Calculated properties

[HSE] AuCuSc₁₀ (space group I4/mmm, no. 139): V/N = 23.2 Å^3/atom
[rVV10] Mg₂BrI₃ (space group Pm, no. 6), uniaxially strained by -3% along [010]: V/N = 32.5 Å^3/atom
[PET-OMat-S (machine-learned potential)] B19 IrW (space group Pmma, no. 51), (100) in-plane biaxial strain of -1.5%: V/N = 14.9 Å^3/atom [experimental value: unstrained IrW (Pmma): volume 14.78 Å³/atom (diffraction)]
[HSE06+D3(BJ)] C₆Br₄O₆Ru₂ (space group C2/m, no. 12), at 2 GPa: minimum optical phonon frequency ω_min at the Γ point (imaginary modes negative) = 35.73 1/cm
[MACE-MPA-0 (machine-learned potential)] AlInS2 (space group R-3m): elastic constant C44 = 5.41 GPa, VRH Poisson's ratio = 0.365, speed of sound (longitudinal, polycrystalline) = 4.236 km/s, speed of sound (shear waves, polycrystal) = 1.954 km/s, θD^el = 236.8 K
[MS2] PbSi₂ (space group P2/m, no. 10), lattice fixed to that of SnSi₂: D(E) averaged from about 0.4 eV below to about 0.4 eV above EF = 0.126 states/eV per atom
[HISS] Mn₄Fe (space group I4/m, no. 87), at 4 GPa (remark: doubtful: the run may have ended in a false, metastable or unconverged electronic or spin state): D(E) averaged from about 0.4 eV below to about 0.4 eV above EF = 0.514 states/eV per atom, maximum atom-resolved spin moment = 4.514 μ_B
[HSE] Cs2Rb3KAt6 (space group Cm): formation energy from the elements = -1.76 eV atom⁻¹
[LDA] SnSiO₄ (space group Cmmm, no. 65): formation energy from the elements = -2.43 eV atom⁻¹
[GGA-PBEsol] AlRu₂P (space group P4/mmm, no. 123): V/N = 12.6 Å^3/atom
[MACE-MPA-0 (machine-learned potential)] LuAu2AgGa2 (space group P-3m1): formation energy from the elements = -0.49 eV atom⁻¹
[PET-OMat-S (machine-learned potential)] Cu₂Sc₃Mg₃ (space group P6̄2m, no. 189): bulk modulus K = 59 GPa